| compound | symmetry | method | remark | result | experiment |
|---|---|---|---|---|---|
| Ba2AsI | R-3m | HSE | - | calculated minimum direct band gap 1.81 eV; calculated Eg^SOC 1.76 eV; calculated Eg^dir (with SOC) 1.76 eV | - |
| SnGeO3 | R-3 | HSE | - | calculated minimum direct band gap 3.26 eV; calculated Eg^SOC 2.79 eV; calculated Eg^dir (with SOC) 3.24 eV | - |
| BaCd(CO3)2 | No. 148 | HSE | - | calculated minimum direct band gap 5.71 eV; calculated Eg^SOC 5.46 eV | - |
| CaScMo2O8 | No. 82 | HSE | - | calculated minimum direct band gap 1.84 eV | - |
| Na2Cd(PO4)F | Pnma | HSE | - | calculated minimum direct band gap 5.29 eV; calculated Eg^SOC 4.96 eV | - |
| C6H6ClN3O2 | No. 7 | HSE | - | calculated minimum direct band gap 4.15 eV; calculated Eg^SOC 4.15 eV | - |
| Pu2PoO6 | No. 164 | HSE | - | calculated minimum direct band gap 3.04 eV | - |
| C12H12Br2N8 | No. 15 | HSE | - | calculated minimum direct band gap 4.17 eV; calculated Eg^SOC 4.17 eV | - |
| C12H14BiBr5N2 | No. 14 | HSE | - | calculated minimum direct band gap 2.21 eV; calculated Eg^SOC 1.78 eV; calculated Eg^dir (with SOC) 1.78 eV | - |
| silver aluminium selenide | No. 84 | GW (G₀W₀@r²SCAN) | - | calculated minimum direct band gap 4.39 eV; quasi-particle pole strength at the valence band top 0.78; quasiparticle residue at the bottom of the conduction band 0.81; calculated Eg^SOC 3.87 eV; calculated Eg^dir (with SOC) 4.37 eV | AgAlSe2 (I-42d): band gap 2.7 eV (powder, diffuse reflectance); AgAlSe2 (chalcopyrite, I-42d): band gap 2.55 eV |
| Pr2NiCoO6 | R-3 | HSE | 4f levels left out | calculated minimum direct band gap 1.91 eV | - |
| P3BrCl14 | I4/m | HSE | - | calculated minimum direct band gap 2.94 eV; calculated Eg^SOC 2.71 eV; calculated Eg^dir (with SOC) 2.79 eV | - |
| C10H12MoO2S4 | No. 2 | HSE | - | calculated minimum direct band gap 1.74 eV; calculated Eg^SOC 1.74 eV | - |
| Pr(ClO3)3·2H2O | P212121 | HSE | 4f levels left out | calculated minimum direct band gap 6.97 eV | - |
| C10H14O2 | P21 | HSE | - | calculated minimum direct band gap 4.89 eV; calculated Eg^SOC 4.89 eV | - |
| Tl2VBrCl5 | Imm2 | HSE | - | calculated minimum direct band gap 2.04 eV; calculated Eg^SOC 1.70 eV | - |